Simulation summary

At the MS2 level, Mg1 Pb1 S1 Se1 [Pmm2] shows an effective mass of electrons of 0.13 m0.
At the LDA level, alpha-quartz silicon dioxide [P3$_{2}$21] (-0.8% (0001) biaxial strain) shows a lattice strain Δd/d$_{0}$ of the (0001) planes of 0.172 %.
According to PBE, Hg3 Se2 Te1 [Imm2] (remark: doubtful) has a ΔH$_{f}$ of -0.2 eV/atom.
According to r2SCAN, C4 Ge1 Si5 [P3m1] (under an applied pressure of 8 GPa) has an atomic volume of 11 Å3/atom.
According to PBE, zinc-blende NbN [F-43m] has a ΔH$_{f}$ of -0.7 eV/atom. Experiment gives NbN (phase not stated) a formation enthalpy of -59 kcal/mol (298 K).
At the PBEsol level, manganese disulfide [Pa$\bar{3}$] ((111)-layered antiferromagnetic order) shows an atomic volume of 13 Å3/atom.
At the HSE06 level, Cl4 Cu1 Ga1 [Cmmm] shows a theoretical minimum direct energy gap of 1.462 eV.
According to PBE, Bi1 K1 O6 Ti2 [Pmm2] (lattice parameters set to KBiHf$_{2}$O$_{6}$ values) has an avg. NN distance r$_{NN}$ of 2.049 Å and a mean Ti-site bond distance (CN = 6) of 2.105 Å.
According to mBJ, Ge1 O8 Si1 Sn2 [Cmm2] has a directionally averaged hole effective mass (harmonic mean) of 1.947 m0.
At the PW91 level, fcc cobalt shows a density of states within about 0.2 eV of the Fermi energy of 1.184 states/eV per atom, an average Fermi velocity of 3.704 10⁵ m/s, a spin polarization near E$_{F}$ of -73.87 % and a largest local magnetic moment (spin contribution) of 1.711 μ_B. When Co (cubic close-packed (fcc), nanocrystalline, Fm-3m) is measured, the ordered moment is 1.8 μB (film, 21.6 nm, for Co, 300 K, SQUID magnetometry).
At the PBEsol level, scandium monocarbide [Fm$\bar{3}$m] (lattice parameters set to NbC values) shows a c$_{44}$ of 60.17 GPa, a Poisson's ratio ν$_{H}$ in the Hill approximation of 0.328, a polycrystalline longitudinal sound velocity of 9.599 km s⁻¹, an isotropic aggregate V$_{S}$ of 4.858 km s⁻¹ and a Debye temperature derived from elastic moduli of 729.0 K.
According to PBE, Al1 Cu1 [P4/nmm] has a density of states within about 0.2 eV of the Fermi energy of 0.261 states/eV per atom and a relative energy E$_{rel}$ vs. the CsCl-type polymorph of 9.22 meV per atom.